Simulation summary

manganese thorium tantalum oxide (MnThTa₂O₆) in Imm2 was studied in r2SCAN+U, where its atomic volume equals 13 Å³/atom.
Within r2SCAN, titanium phosphide (TiP₂) in Pnma is found to have an atomic volume of 14 Å³/atom.
La2Mg3Bi4 in P-3m1 was studied in r2SCAN+rVV10, where its atomic volume equals 33 Å³/atom.
Within PBEsol, Sc₃Co intermetallic in C2/m is found to have an atomic volume of 20 Å³/atom.
Be3B2O6 in P31m was studied in r2SCAN, where its atomic volume equals 7 Å³/atom.
Within HSE06, potassium lutetium telluride (KLuTe₂) in P3̄m1 is found to have an atomic volume of 35 Å³/atom.
barium tin phosphide (BaSn₂P₂) in R3̄m was studied in r2SCAN, where its atomic volume equals 28 Å³/atom.
Within r2SCAN+rVV10, cesium palladium antimonide (Cs₂PdSb₂) in Cmcm is found to have an atomic volume of 38 Å³/atom.
Within rev-vdW-DF2, PtSnBr6 in R-3 is found to have an atomic volume of 31 Å³/atom.
KCd4P3 in R-3m was studied in r2SCAN, where its atomic volume equals 25 Å³/atom. Experiment gives it a volume of 24.20 Å³/atom (200 K, diffraction).
lead fluoride (PbF₂) in P6₃/mmc was studied in r2SCANh, where its atomic volume equals 15 Å³/atom. When PbF2 (Fm-3m) is measured, the volume is 17.38 Å³/atom (diffraction).
Within r2SCAN, Ag₂CO₅ in Imm2 is found to have an atomic volume of 16 Å³/atom.
barium copper rhenium oxide (Ba₄Cu₃ReO₁₂) in R3̄m was studied in PBEsol, where its atomic volume equals 13 Å³/atom.
F₆FeOSb in Cc was studied in PBE+U, where its atomic volume equals 16 Å³/atom.
Ca₄Pd₅Au₃ intermetallic in P2/m was studied in r2SCAN, where its atomic volume equals 20 Å³/atom.
Within r2SCAN, gadolinium zinc aluminum germanide (GdZnAlGe₂) in P3m1 is found to have an atomic volume of 21 Å³/atom.